DFT results

* hexagonal ScCaB4 (P6/mmm): hybrid DFT (HSE06) volume 11.0 Å³/atom
* rhombohedral TiWS2Se2 (R3m): rVV10 volume 20.5 Å³/atom
* rhombohedral Al2LuYO6 (R-3): DFT (r2SCAN) volume 12.4 Å³/atom
* monoclinic Al5Ag2 (C2/m): DFT (LDA) volume 16.0 Å³/atom
* orthorhombic MgHgSe2 (Pmc21), +3.6% biaxial strain in the (001) plane: DFT (r2SCAN) volume 29.0 Å³/atom
* hexagonal CuSrGe (P63/mmc), +0.8% biaxial strain in the (11-20) plane: hybrid DFT (HSE06) volume 24.1 Å³/atom
* orthorhombic Mg2Ba2SeS3 (Pmm2), +2% uniaxial strain along [001]: r²SCAN+D3(BJ)-ATM volume 26.2 Å³/atom
* cubic Sc4ZnCdO8 (F-43m): DFT (r2SCAN) volume 12.5 Å³/atom
* Ti3MoSi2 (Fmm2), +2% uniaxial strain along [010]: DFT (PBEsol) volume 14.9 Å³/atom
* tetragonal Sc2CuLiSe4 (I-42m): PET-OMat-S (machine-learned potential) volume 25.6 Å³/atom
* MgSe2 (R-3m), +2.4% biaxial strain in the (0001) plane: PET-OMat-S (machine-learned potential) volume 26.4 Å³/atom
* La2AsBi (R-3m): optB88-vdW volume 33.0 Å³/atom
* C49 TiSi2 (Cmcm), +4.5% uniaxial strain along [001]: hybrid DFT (HSE06) volume 14.3 Å³/atom; vs observed: unstrained TiSi2 (Fddd): volume 14.14 Å³/atom (diffraction)
* rhombohedral BeK2Rb2AsP (R3m), -3% uniaxial strain along [11-20]: r²SCAN+D4 volume 34.6 Å³/atom
* cubic V3ZrC4 (Pm-3m): DFT (PBEsol) volume 9.8 Å³/atom
* monoclinic BeMgH2F2 (C2): PET-MAD-S 1.6 (machine-learned potential) volume 14.1 Å³/atom
* orthorhombic Ti4N3 (Cmmm), -0.75% uniaxial strain along [010]: GFN1-xTB (tight binding) volume 10.4 Å³/atom
* tetragonal HfScP2 (P4/mmm): rev-vdW-DF2 volume 18.0 Å³/atom
* orthorhombic ScCa2O3 (Immm): HSE12 volume 12.5 Å³/atom
* orthorhombic In4As3Sb (Pmm2): hybrid DFT (HSE06) volume 30.1 Å³/atom
* cubic V3NbC4 (Pm-3m): DFT (r2SCAN) volume 9.6 Å³/atom
* orthorhombic AgTi (Pmma), +1.2% biaxial strain in the (010) plane: EAM (force field) volume 18.0 Å³/atom; vs observed: unstrained AgTi (P4/mmm): volume 17.17 Å³/atom (diffraction)
* tetragonal Ag4MgCaSe8 (I-4): DFT (PBEsol) volume 22.6 Å³/atom
* AgCuGa2 (Pmm2): r²SCAN+rVV10 volume 15.1 Å³/atom